DFT results

We ran PBEsol on HSE06 bands with spin–orbit coupling on Mg$_2$Si (space group Fm$\bar{3}$m, cubic) (-0.8% equibiaxial strain in (001)) and found that its 300 K electron mobility averaged over x, y and z is 567.0 cm² V⁻¹ s⁻¹, its mean mobility of electrons parallel to the strained plane at T = 300 K is 516.9 cm² V⁻¹ s⁻¹, its out-of-plane component of the electron mobility μ$_n$ under in-plane strain (300 K) is 667.1 cm² V⁻¹ s⁻¹, its one-third of the trace of the hole mobility tensor at 300 K is 175.3 cm² V⁻¹ s⁻¹, its mean μ$_p$ within the strained plane at T = 300 K is 182.1 cm² V⁻¹ s⁻¹ and its hole mobility μ$_h$ normal to the plane of strain at 300 K is 161.6 cm² V⁻¹ s⁻¹. When unstrained Mg2Si (Fm-3m) is measured, the electron mobility is 405 cm²/(V s) (300 K, Hall mobility). When unstrained Mg2Si (antifluorite, Fm-3m) is measured, the hole mobility is 70 cm²/(V s) (298 K).
When L10 TiGa (space group P4/mmm, tetragonal) is calculated with DFT (LDA), the density of states within about 0.2 eV of the Fermi energy is 0.684 states/eV per atom, the mean carrier speed at the Fermi energy is 4.249 10⁵ m/s, the directionally averaged bare plasma frequency is 5.024 eV, the in-plane Drude plasma frequency is 5.331 eV, the Drude plasma frequency for light polarized along c is 4.345 eV and the direction-averaged ρλ is 9.269 10⁻¹⁶ Ω m².
We ran DFT-PBEsol on rock-salt SnSe (space group Fm-3m) and found that its compression modulus is 56 GPa. When SnSe (alpha-SnSe, GeS type, orthorhombic Pnma) is measured, the bulk modulus is 31.1 GPa (synchrotron powder XRD in DAC).
When TiSiC$_2$ (space group R3m, rhombohedral) (ε_[1$\bar{1}$00] = +2%, uniaxial) is calculated with PBEsol on HSE06 bands with spin–orbit coupling, the one-third of the trace of the hole mobility tensor at 300 K is 76.93 cm² V⁻¹ s⁻¹, the 300 K mobility of holes in the loading direction is 48.48 cm² V⁻¹ s⁻¹ and the μ$_p$ (⊥ stress, avg., 300 K) is 91.16 cm² V⁻¹ s⁻¹.